Computed values

Task: estimate the GGA-PBE result for α-NaS ((0001) plane strained biaxially by +1.6%).
Answer: strain along the (0001) plane normal -0.497 %

Q: What does GGA-PBE give for In3 N7 Sc4 in C2/m (-1% axial strain in the [010] direction)?
A: The calculated band-gap energy is 1.42 eV.

Q: What does DFT-LDA give for Co1 Mg1 O2 in R-3m?
A: The density of states at the Fermi level is 0.719 states/eV per atom, the Fermi-surface average of v_F is 1.382 10⁵ m/s, the electron spin polarization in an energy window around E_F is -100 % and the largest atomic spin magnetic moment is 2.528 Bohr magnetons.

Measurements on Cu2WO4 (P1) find a band gap of 1.97 eV (powder, diffuse reflectance).
Q: What does r²SCAN give for Cu2WO4 in Fd-3m?
A: The calculated lowest direct bandgap is 1.203 eV.

Q: What does r2SCAN+rVV10 give for Al1 B1 N2 in Pmm2 (pressurized to 3 GPa)?
A: The cell parameter a is 2.739 angstrom, the lattice parameter b is 5.912 angstrom, the c-axis lattice parameter is 4.983 angstrom, the crystal density is 2.708 g cm⁻³, the average nearest-neighbor distance is 1.529 angstrom and the min. N–1NN distance is 1.405 angstrom.

Task: estimate the PBE+D3(BJ) result for ordered In0.5Al0.5N in P3m1 ((0001) plane strained biaxially by +2%).
Answer: E_strain 9.674 meV/atom and direction-averaged in-plane stress σ_ip (positive for tension) 5.791 GPa

Q: What does PET-OMat-S (machine-learned potential) give for Ir1 Pt3 Si4 in Cm?
A: The cell volume per atom is 15.1 Å³/atom.

Q: What does GGA-PBE give for As1 Ga3 In2 P4 in Imm2 ((010) plane strained biaxially by +1.6%)?
A: The m_e* is 0.04 m_0.

Q: What does PW91 give for Cs1 O1 S1 Sc1 in Pmm2 (remark: doubtful)?
A: The m_e* is 0.52 m_0.

Q: What does r2SCAN+D3(BJ) give for Ge3Si3N8 in C2 (+3% biaxial strain in the (001) plane, other dimensions held)?
A: The calculated lowest direct bandgap is 2.974 eV.

When CaCl2 (Pnnm) is measured, the band gap is 10.5 eV (single crystal, XPS and quantum yield).
Q: What does WC give for rutile-type CaCl2?
A: The calculated band-gap energy is 5.27 eV.

Task: estimate the GGA-PBEsol result for Co2PtNiSi4 in Pm (-1% biaxial strain in the (001) plane).
Answer: distance from cobalt to the furthest atom in its first coordination sphere 2.824 angstrom and strain along the (001) plane normal 0.905 %

Q: What does SCAN give for Au3 Pd3 Sn2 in Pmm2?
A: The density of states within about 0.2 eV of the Fermi energy is 0.373 states/eV per atom.

When I1 Li1 (Fm-3m) is measured, the highest zone-centre phonon is 144 cm⁻¹ (film, far-infrared transmission).
Task: estimate the r²SCAN result for I1 Li1 in P6_3mc (remark: without LO-TO splitting).
Answer: ω_max(Γ) 305 cm-1

Q: What does PET-MAD-S 1.6 (machine-learned potential) give for SiGeO4 in I41md (+2% uniaxial strain along [001])?
A: The E_strain is 5.371 meV/atom and the uniaxial stress σ (positive in tension) is 9.882 GPa.

As measured, Sc (P63/mmc) has a shear modulus of 29.1 GPa (CRC handbook value) and a Young's modulus of 79 GPa.
Q: What does r²SCAN give for bcc Sc?
A: The density of states within about 0.2 eV of the Fermi energy is 2.261 states/eV per atom, the Fermi-surface average of v_F is 2.352 10⁵ m/s, the Hill shear modulus is 14.79 GPa, the Young's modulus (Voigt–Reuss–Hill average) is 40.72 GPa, the elastic stiffness c11 is 63.34 GPa and the elastic stiffness c12 is 50.84 GPa.